ThSc$_{3}$Zr$_{6}$Pt$_{7}$Au$_{3}$Pb$_{7}$Sn$_{3}$ (R3m)
functional: r2SCAN+rVV10
formation energy: -0.88 eV per atom

Na$_{3}$LiSi$_{3}$B$_{9}$ (R-3m)
functional: HSE06
computed band gap: 1.92 eV

SrAl$_{2}$Te$_{2}$SeS (R3m)
functional: r2SCAN
density: 3.84 g/cm³
energy above competing phases: 92 meV/atom
cohesive energy: 3.92 eV/atom

K$_{2}$GeTeS$_{2}$ (C2/m)
functional: r2SCAN+rVV10
density: 3.10 g/cm³
energy above competing phases: 14 meV/atom
cohesive energy: 3.41 eV/atom

rock-salt scandium arsenide (100) surface, slab: large
functional: RPBE
adsorption energy of N by RPBE: 1.38 eV

MgW$_{4}$O$_{12}$ (P1)
functional: r2SCAN+U
net magnetic moment: 0.00 μB per atom

chalcopyrite BeSnAs$_{2}$
functional: r2SCAN
formation energy: -0.25 eV per atom

scheelite-type potassium perrhenate
functional: r2SCAN
volume: 16.9 Å³ per atom
experiment: volume = 16.92 Å³/atom (diffraction)

Li$_{2}$ZnF$_{4}$ (Cmmm)
functional: HSE06
computed least direct gap: 7.73 eV

Ag$_{2}$Nb$_{7}$O$_{19}$ (C2)
functional: r2SCAN
formation energy: -2.52 eV per atom

wurtzite-derived β-copper gallium oxide (100) surface, slab: large
functional: the study of adsorption in HSE06+D4 (starting from r2SCAN's structures)
adsorption energy of CO by HSE06+D4: -1.10 eV

BaBe$_{13}$ (P4/mbm)
functional: r2SCAN
net magnetic moment: 0.00 μB per atom

Be$_{2}$TiN$_{2}$ (P6$_{3}$/mmc), neutral nitrogen-site vacancy (VN), N-rich
functional: r2SCAN
formation energy: 4.94 eV

MgCd$_{4}$Se$_{5}$ (I-4)
functional: derived from HSE06, and from the study of doping limits (r2SCAN+rVV10, against HSE06's band edges)
span between the two doping limits: 2.55 eV

K$_{2}$Cu$_{7}$ZnS$_{6}$ (011) surface (Cmm2)
functional: the study of adsorption in HSE06+D4 (starting from r2SCAN's structures)
adsorption energy of H by HSE06+D4: -0.41 eV

half-Heusler ScPtSb (110) surface
functional: r2SCAN
remark: on (110), next to Pt and Sc
energy of H2's fragments side by side in r2SCAN: -0.77 eV